## WO$_3$ (Cmcm, #63)
r²SCAN results
volume: 14.0 Å³/atom
experiment: WO3 (P21/c): volume = 13.24 Å³/atom (diffraction)

## SnZr$_2$O$_6$ (C2, #5)
DFT-LDA results
calculated band gap: 3.66 eV

## γ-CuTi-type TiAg, -0.75% uniaxial strain along [100]
GGA-PBEsol results
density of states within about 0.2 eV of the Fermi level: 0.488 states/eV per atom
mean Fermi velocity: 3.755 10⁵ m/s
energy relative to the unstrained cell: 0.596 meV/atom
uniaxial stress, positive in tension: -1.192 GPa

## CdZnSeTe (P3m1, #156), +0.8% uniaxial strain along [11-20]
SevenNet-0 (machine-learned potential) results
volume: 29.8 Å³/atom

## Li$_2$AlGa$_2$As (P3m1, #156)
GGA-PBEsol results
energy of formation: -0.26 eV/atom

## Cd3Mg4S4Se3 (R3m)
LAK results
calculated band gap: 2.12 eV

## TaMoB2 (R-3m)
GGA-PBE results
volume: 11.6 Å³/atom

## Mn2FeCo (Pmm2), -2% uniaxial strain along [001]
MEAM (force field) results
energy relative to the unstrained cell: 2.146 meV/atom
uniaxial stress, positive in tension: -2.892 GPa

## rhombohedral BiFeO$_3$ (R3c, #161), at 2.5 GPa
r²SCAN results
remark: without LO-TO splitting
top optical phonon: 642 cm-1
experiment: BiFeO3 (R3c) at ambient pressure: highest zone-centre phonon = 598.84 cm⁻¹ (E mode, highest Raman-active mode)

## VTiCN (P4/mmm, #123)
GFN1-xTB (tight binding) results
shear modulus (Hill average): 111.4 GPa
Young's modulus (Hill average): 289.0 GPa
elastic constant C11: 367.9 GPa
elastic constant C12: 209.8 GPa
elastic constant C13: 136.9 GPa
elastic constant C33: 431.4 GPa

## orthorhombic BaTiO$_3$, +3% uniaxial strain along [100]
GLLB-SC results
hole mass (harmonic mean over directions): 1.465 m_e

## CuO (P42/mmc), +2% uniaxial strain along [100]
GGA-PBE results
density of states within about 0.2 eV of the Fermi level: 0.557 states/eV per atom
mean Fermi velocity: 2.956 10⁵ m/s
energy relative to the unstrained cell: 1.976 meV/atom
uniaxial stress, positive in tension: 2.909 GPa

## CuCrHfSe$_4$ (P2/m, #10), -2% uniaxial strain along [001]
HSE results
net moment: 0.43 μB/atom

## MoW3Te8 (Pm)
PBE+D3(BJ) results
density of states within about 0.4 eV of the Fermi level: 0.310 states/eV per atom

## Fe$_2$CoMn (R3m, #160), -0.5% biaxial strain in the (0001) plane
CHGNet 0.3.0 (machine-learned potential) results
volume: 10.6 Å³/atom

## wurtzite AlN (P6$_3$mc, #186), on the lattice of GaN
WC results
calculated smallest direct gap: 3.545 eV
experiment: unstrained AlN (adamantine, P63mc): band gap = 6.2 eV (300 K)

## ReWS$_2$Se$_2$, two-dimensional crystal
GGA-PBE results
density of states within about 0.2 eV of the Fermi level: 0.480 states/eV per atom

## Sn$_5$MgO$_6$ (Pm, #6)
r²SCAN+D3(BJ) results
calculated band gap: 0.77 eV

## NbW$_2$MoSe$_8$ (Pmm2, #25)
MS2 results
remark: doubtful
density of states within about 0.4 eV of the Fermi level: 0.257 states/eV per atom

## TiNbN$_2$ (Fd$\bar{3}$m, #227)
DFT-LDA results
remark: doubtful: it includes the strain energy of another functional's geometry
energy relative to the P4/mmm order: -14.63 meV/atom

## Hf2Au (I4/mmm), +1.5% biaxial strain in the (001) plane
GGA-PBE results
density of states within about 0.2 eV of the Fermi level: 0.405 states/eV per atom
mean Fermi velocity: 4.381 10⁵ m/s
energy relative to the unstrained cell: 4.062 meV/atom
mean in-plane stress, positive in tension: 2.188 GPa

## Mn$_3$GaN (Pm$\bar{3}$m, #221)
SCAN results
net moment: 1.87 μB/atom

## Si4GeSn3 (P2), +3% uniaxial strain along [010]
TPSS results
calculated band gap: 0.00 eV

## Pb2FeSnO6 (P4/mmm, No. 123)
r²SCAN results
remark: doubtful
density of states within about 0.2 eV of the Fermi level: 0.072 states/eV per atom
spin polarisation near the Fermi level: 39.57 %